PBE+D3(BJ) run on Ca2CuO2Br2 in I4/mmm (remark: doubtful) finished: lattice parameter c = 16.82 Å, average interlayer spacing = 8.410 Å; vs expt.: a = 3.875, c = 17.264 Å (diffraction)
PBEsol run on TaNbO5 in P2/m, W substituting for Nb, 1 in 4 (remark: doubtful) finished: lattice parameter c = 6.777 Å
PBE run on trigonal mercury selenide (HgSe) in P3221, no. 154, Zn-on-Hg substitution (Zn_Hg), substituted fraction x = 1/12 finished: lattice parameter c = 9.942 Å, ⟨d_NN⟩ (dopant site, 2-fold coordination) = 2.450 Å, relative change in mean atomic volume = -3.474 %
PBE run on trigonal Sn2SiGe3 in P3m1, no. 156, Sb-on-Sn substitution (Sb_Sn) (next to 4 Sn), substituted fraction x = 1/12 (remark: doubtful) finished: lattice parameter c = 21.23 Å
rev-vdW-DF2 run on trigonal InGe2BiSe5 in P3m1, no. 156, Sb-on-Ge substitution (Sb_Ge) (site 2 of 2), doped with 25% antimony (remark: doubtful) finished: lattice parameter c = 16.48 Å
PBE run on trigonal Se in P3121, As substituting for Se, 1 in 27 (remark: doubtful: the k-mesh, or the interpolation on it, may be too coarse) finished: lattice parameter c = 5.079 Å, relative change in mean atomic volume = -4.309 %
r²SCAN run on tetragonal Ni2ThB2C in I4/mmm, no. 139, Cu-on-Ni substitution (Cu_Ni), substituted fraction x = 1/10 (remark: doubtful) finished: lattice parameter c = 10.18 Å
r²SCAN run on anatase-type SnO2 in I41/amd, P substituting for O, 1 in 20 finished: lattice parameter c = 10.21 Å, ⟨d_NN⟩ (dopant site, 3-fold coordination) = 2.433 Å, relative change in mean atomic volume = 3.976 %
PBEsol run on low cristobalite (silica) (remark: doubtful) finished: lattice parameter c = 7.036 Å; vs expt.: a = 4.973, c = 6.926 Å (α-cristobalite)
r²SCAN run on chalcopyrite ZnGeAs2 in I-42d, Cu substituting for Zn, 25% Cu (remark: doubtful) finished: lattice parameter c = 11.18 Å
PBEsol run on trigonal Pb2SrF6 in P-3m1, no. 164 (remark: doubtful) finished: lattice parameter c = 10.13 Å
PBE+D3(BJ) run on rhombohedral antimony(III) telluride (Sb2Te3) in R-3m, no. 166, As-on-Te substitution (As_Te) (6-fold site), doped with 8.33% arsenic (remark: doubtful) finished: lattice parameter c = 29.77 Å
PBE run on hexagonal lithium borocarbide (LiBC) in P63/mmc, no. 194 (remark: doubtful) finished: lattice parameter c = 7.077 Å; vs expt.: a = 2.75, c = 7.054 Å (Rietveld refinement of powder diffraction)
PBEsol run on monoclinic ordered Sn0.1Si0.4Ge0.5 in Cm, no. 8, P-on-Ge substitution (P_Ge) (next to 4 Si), substituted fraction x = 1/15 finished: lattice parameter c = 4.012 Å, ⟨d_NN⟩ (dopant site, 4-fold coordination) = 2.355 Å, relative change in mean atomic volume = -0.890 %
PBE run on Ga3Al3N4As2 in P1, Si substituting for N (site 3 of 4), 1 in 8 (remark: doubtful) finished: lattice parameter c = 8.978 Å, ⟨d_NN⟩ (dopant site, 4-fold coordination) = 2.341 Å
r²SCAN run on LiCo6P4 in P-6m2, Te substituting for P (9-fold site), 25% Te (remark: doubtful) finished: lattice parameter c = 3.317 Å
PBE run on GeS in R3m, Sb substituting for S, under -3% of biaxial strain in the (0001) plane, 6.25% Sb (remark: doubtful) finished: lattice parameter c = 11.33 Å
PBEsol run on TiNbN2 in I41/amd, S substituting for N, 25% S finished: lattice parameter c = 8.367 Å, ⟨d_NN⟩ (dopant site, 6-fold coordination) = 2.485 Å, relative change in mean atomic volume = 20.39 %
PBEsol run on anti-CdCl2-type caesium oxide in R-3m, no. 166, N-on-O substitution (N_O), doped with 25% nitrogen (remark: doubtful) finished: lattice parameter c = 20.94 Å, relative change in mean atomic volume = 4.329 %
PBE run on 2H-AlAuO2 in P63/mmc, no. 194, Zn-on-Al substitution (Zn_Al), substituted fraction x = 1/8 (remark: doubtful) finished: lattice parameter c = 12.32 Å
PBEsol run on WTi4C5 in R-3m, Ag substituting for Ti (site 2 of 2), 25% Ag (remark: doubtful) finished: lattice parameter c = 37.25 Å
PBE run on hexagonal antiperovskite Ba3NSb in P63/mmc, no. 194 (remark: doubtful) finished: lattice parameter c = 6.698 Å, mean nearest-neighbour distance = 2.910 Å; vs expt.: a = 7.534, c = 6.643 Å (2H, BaNiO3 type)
PBEsol run on tetragonal Ga4Sr in I4/mmm, no. 139 (remark: doubtful) finished: lattice parameter c = 10.61 Å; vs expt.: a = 4.447, c = 10.73 Å (120 K, diffraction)
PBE run on tetragonal ZnCa4O5 in I4/m, no. 87, Ga-on-Ca substitution (Ga_Ca), doped with 25% gallium finished: lattice parameter c = 4.686 Å, ⟨d_NN⟩ (dopant site, 6-fold coordination) = 2.421 Å, relative change in mean atomic volume = -0.239 %
PBEsol run on L11 CoPt in R-3m, Zn substituting for Co, 25% Zn (remark: doubtful) finished: lattice parameter c = 12.82 Å
r²SCAN run on tetragonal zirconium dioxide, P-on-O substitution (P_O), doped with 6.25% phosphorus finished: lattice parameter c = 5.364 Å, ⟨d_NN⟩ (dopant site, 2-fold coordination) = 2.391 Å, relative change in mean atomic volume = 8.545 %
PBEsol run on rh-indium(III) oxide, Si-on-In substitution (Si_In), doped with 25% silicon (remark: doubtful) finished: lattice parameter c = 14.36 Å
rev-vdW-DF2 run on alpha-lead(II) oxide, Sn-on-Pb substitution (Sn_Pb), substituted fraction x = 1/16 (remark: doubtful) finished: lattice parameter c = 5.030 Å
PBE run on rhombohedral Ga7Te10 in R32, no. 155, Si-on-Ga substitution (Si_Ga) (site 1 of 3), substituted fraction x = 1/14 finished: lattice parameter c = 18.15 Å, ⟨d_NN⟩ (dopant site, 4-fold coordination) = 2.597 Å, relative change in mean atomic volume = -0.199 %
PBE+D3(BJ) run on monoclinic ordered GaTe0.5Se0.5 in Cm, no. 8 (remark: doubtful) finished: lattice parameter c = 5.293 Å, average interlayer spacing = 5.090 Å
PBE run on NaCu4O4 in P-3m1 (remark: doubtful) finished: lattice parameter c = 13.08 Å
PBE+D3(BJ) run on S in P3121 finished: lattice parameter c = 4.411 Å, volumetric mass density = 2.232 g/cm3, mean nearest-neighbour distance = 2.077 Å, S–neighbour distance averaged over the 2 closest atoms = 2.077 Å; vs expt.: S (S8 molecular solid, Fddd): density 2.07 g/cm³ (298 K)